{"compound": "HfCrN₂", "space_group": "No. 174", "method": "MS2", "theoretical energy gap [eV]": 0.21}
{"compound": "RuWTi₂O₈", "space_group": "No. 8", "method": "LDA", "theoretical energy gap [eV]": 0.00}
{"compound": "PbTi₂SnO₆", "space_group": "No. 123", "system": "6 GPa", "method": "PBE", "theoretical energy gap [eV]": 1.23}
{"compound": "fluorite CdF₂", "system": "1.5 GPa", "method": "GW (G0W0 from PBE)", "theoretical energy gap [eV]": 5.63, "observed": "CdF2 (Fm-3m) at ambient pressure: band gap 8.0 eV (approximate)"}
{"compound": "karrooite (MgTi2O5)", "space_group": "Cmcm", "system": "-1% biaxial strain in the (100) plane", "method": "GFN1-xTB (tight binding)", "theoretical energy gap [eV]": 1.78, "observed": "unstrained MgTi2O5 (Cmcm): band gap 3.6 eV (298 K)"}
{"compound": "In3Au5O4", "space_group": "C2/m", "method": "PBEsol", "theoretical energy gap [eV]": 0.00}
{"compound": "NbO2", "space_group": "P42/mnm", "system": "on the lattice of RuO2", "method": "PBE", "theoretical energy gap [eV]": 0.00, "observed": "unstrained NbO2 (I41/a): band gap 0.88 eV"}
{"compound": "HfNbAlC", "space_group": "No. 164", "system": "P-3m1 ordering, 0% unlike pairs", "method": "TPSS", "theoretical energy gap [eV]": 0.00}
{"compound": "antifluorite Li2Te", "space_group": "Fm-3m", "method": "HSE06@PBE", "theoretical energy gap [eV]": 3.16}
{"compound": "ScTiAl₂O₆", "space_group": "No. 164", "method": "PBE", "theoretical energy gap [eV]": 0.00}
{"compound": "ordered AlAs₀.₅Sb₀.₅", "space_group": "No. 156", "system": "[1-100] axis strained uniaxially by -1%", "method": "PBEsol0", "theoretical energy gap [eV]": 1.74}
{"compound": "HfGeO₄", "space_group": "No. 109", "method": "optB86b-vdW", "theoretical energy gap [eV]": 1.77}
{"compound": "InSe", "system": "ultrathin sheet", "method": "HSE06", "theoretical energy gap [eV]": 2.24}
{"compound": "In4GeO8", "space_group": "C2/m", "method": "r2SCAN", "theoretical energy gap [eV]": 1.66}
{"compound": "B3 AgBr", "system": "(001) plane strained biaxially by +1%", "method": "r2SCAN", "theoretical energy gap [eV]": 1.47, "observed": "unstrained AgBr (Fm-3m): band gap 2.5 eV (powder, UV-vis diffuse reflectance)"}
{"compound": "Cu2InGaO4", "space_group": "P-3m1", "method": "B3PW91", "theoretical energy gap [eV]": 1.79}
{"compound": "NaKNiF₄", "space_group": "No. 107", "method": "vdW-DF", "theoretical energy gap [eV]": 0.80}
{"compound": "rutile (TiO₂)", "method": "LAK", "theoretical energy gap [eV]": 2.40, "observed": "band gap 3.0 eV (rutile, bulk)"}
{"compound": "cubic perovskite PbSnO3", "space_group": "Pm-3m", "method": "GW (G0W0 from LDA)", "theoretical energy gap [eV]": 2.44, "observed": "PbSnO3 (Fd-3m): band gap 2.8 eV (powder, UV-vis diffuse reflectance)"}
{"compound": "3C-GeC", "system": "+3% biaxial strain parallel to (001), zero out-of-plane strain", "method": "GW (G0W0 from PBE)", "theoretical energy gap [eV]": 1.92}
{"compound": "PbGeSi", "space_group": "No. 74", "method": "PBE", "theoretical energy gap [eV]": 0.00}
{"compound": "Pb₃HfTi₂O₉", "space_group": "No. 65", "method": "HSE06", "theoretical energy gap [eV]": 3.25}
{"compound": "Au₂O₃Cl", "space_group": "No. 166", "method": "PBEsol", "theoretical energy gap [eV]": 0.00}
{"compound": "CsBiZr₂O₆", "space_group": "No. 123", "method": "PBE", "theoretical energy gap [eV]": 1.97}
{"compound": "SiSe₂", "space_group": "No. 72", "system": "8 GPa", "method": "HSE06@PBE", "theoretical energy gap [eV]": 1.01, "observed": "SiSe2 (phase not stated) at ambient pressure: band gap 2.4 eV"}
{"compound": "Mg₃Hg₂ZnTe₆", "space_group": "No. 156", "method": "PBE", "theoretical energy gap [eV]": 0.44}
{"compound": "ordered WSe₁.₅Te₀.₅", "system": "ultrathin sheet", "method": "PBEsol", "theoretical energy gap [eV]": 1.39}
{"compound": "Ti3Rh5", "space_group": "Pbam", "method": "PBE", "theoretical energy gap [eV]": 0.00}
{"compound": "Cu3TaSe4", "space_group": "P-43m", "system": "on the lattice of Cu3TaS4", "method": "HSE06", "theoretical energy gap [eV]": 2.48, "observed": "unstrained Cu3TaSe4 (P-43m): band gap 2.43 eV (powder, optical absorption)"}
{"compound": "SrSnO₂", "space_group": "No. 99", "method": "PBE0@PBE", "theoretical energy gap [eV]": 2.00}
{"compound": "Hf₂TiS₃Se₃", "system": "ultrathin sheet", "method": "HSE06", "theoretical energy gap [eV]": 1.16}
{"compound": "Ti₃Al₅", "space_group": "No. 47", "system": "(001) plane strained biaxially by -1.5%", "method": "rSCAN", "theoretical energy gap [eV]": 0.00}